DFT results

When V3Mg2Pb2KO12 (I4_1/acd, No. 142) is calculated with r2SCAN+U, the mean atomic volume is 13.3 Å³/atom.

When Si2Te (Cmcm, No. 63) is calculated with r2SCAN+D4, the mean atomic volume is 26.0 Å³/atom.

When ScY2CS2 (P6_3/mmc, No. 194) is calculated with r2SCAN, the mean atomic volume is 18.7 Å³/atom.

We ran r2SCAN+U on NdCrO4 (I41/amd) and found that its mean atomic volume is 14.3 Å³/atom. Experimentally, it has a volume of 14.26 Å³/atom (diffraction).

When LiNbO3 (lithium niobium oxide) (P2_12_12, No. 18) is calculated with HSE06, the mean atomic volume is 10.8 Å³/atom. Experimentally, LiNbO3 (R3c) has a volume of 10.61 Å³/atom (293 K, diffraction).

When Cr2SiB2 (Cmmm, No. 65) is calculated with r2SCAN, the mean atomic volume is 8.8 Å³/atom.

We ran r2SCAN+rVV10 on Dy9S8F11 (P6_3/mmc, No. 194) and found that its mean atomic volume is 15.7 Å³/atom.

We ran r2SCAN+U on FeZr2P3O12 (R-3c, No. 167) and found that its mean atomic volume is 13.8 Å³/atom.

We ran r2SCAN+rVV10 on C22H3 (P-1) and found that its mean atomic volume is 8.2 Å³/atom.

We ran r2SCAN on delta-Ni3Sb and found that its mean atomic volume is 12.5 Å³/atom. When Ni3Sb (Pmmn) is measured, the volume is 13.02 Å³/atom (diffraction).

We ran r2SCAN on MgSc2Zr2N5 (magnesium scandium zirconium nitride) (Immm, No. 71) and found that its mean atomic volume is 11.5 Å³/atom.

We ran r2SCAN+rVV10 on Sr3PbS4 (strontium lead sulfide) (Pm-3m, No. 221) and found that its mean atomic volume is 26.9 Å³/atom.

We ran r2SCAN+rVV10 on NdP3O9 (C222_1, No. 20) and found that its mean atomic volume is 13.3 Å³/atom. As measured, NdP3O9 (C2221) has a volume of 13.35 Å³/atom (diffraction).

When Pd2Pt (Pnma) is calculated with optB86b-vdW, the mean atomic volume is 15.0 Å³/atom.

When BaTeO3 (R3m) is calculated with r2SCAN, the mean atomic volume is 18.5 Å³/atom. Measurements on BaTeO3 (P21/m) find a volume of 18.76 Å³/atom (diffraction).

We ran r2SCAN+D3 on Be2N (beryllium nitride) (R-3m, No. 166) and found that its mean atomic volume is 8.2 Å³/atom.

We ran r2SCAN on Zr2Al5Si (zirconium aluminum silicide) (P-4m2, No. 115) and found that its mean atomic volume is 16.9 Å³/atom.

We ran r2SCAN on HoCo2B2 (holmium cobalt boride) (I4/mmm, No. 139) and found that its mean atomic volume is 11.5 Å³/atom.

We ran HSE06 on Zn3Ni4Sc3Ca2Li2Sb7 (I-4m2, No. 119) and found that its mean atomic volume is 20.4 Å³/atom.

When ZnHf2S4 (zinc hafnium sulfide) (P-3m1, No. 164) is calculated with r2SCAN, the mean atomic volume is 20.6 Å³/atom.

When monoclinic Nb2Ca2O7 is calculated with r2SCAN, the mean atomic volume is 12.7 Å³/atom. When it is measured, the volume is 12.75 Å³/atom (diffraction).

We ran r2SCAN on AuSbS2 (P21/c) and found that its mean atomic volume is 28.6 Å³/atom.

When InTaO3 (indium tantalum oxide) (Fd-3m, No. 227) is calculated with r2SCAN, the mean atomic volume is 14.8 Å³/atom.

We ran r2SCAN+U on Ni2PdO4 (nickel palladium oxide) (Cmmm, No. 65) and found that its mean atomic volume is 10.7 Å³/atom.

When CuPd4O5 (copper palladium oxide) (P4_2/m, No. 84) is calculated with r2SCAN+U, the mean atomic volume is 12.2 Å³/atom.

When CdTe2 (cadmium telluride) (Pa-3, No. 205) is calculated with r2SCAN, the mean atomic volume is 31.4 Å³/atom.

We ran r2SCAN on Ta3Zn3C (tantalum zinc carbide) (Fd-3m, No. 227) and found that its mean atomic volume is 14.2 Å³/atom.

When MoTc6Ge (molybdenum technetium germanide) (P4/mmm, No. 123) is calculated with r2SCAN, the mean atomic volume is 14.5 Å³/atom.

When Ba4CuGaN4 (barium copper gallium nitride) (Cmmm, No. 65) is calculated with optB86b-vdW, the mean atomic volume is 21.8 Å³/atom.

When TlCu3Se2 (thallium copper selenide) (C2/m, No. 12) is calculated with r2SCAN+rVV10, the mean atomic volume is 19.2 Å³/atom.

When LiBaSb (P63/mmc) is calculated with r2SCAN+rVV10, the mean atomic volume is 31.7 Å³/atom. In the lab, LiBaSb (P63/mmc) shows a volume of 31.22 Å³/atom (293 K, diffraction).

We ran r2SCAN+U on AlScB2O6 (C2/c, No. 15) (NM calculation) and found that its mean atomic volume is 8.1 Å³/atom.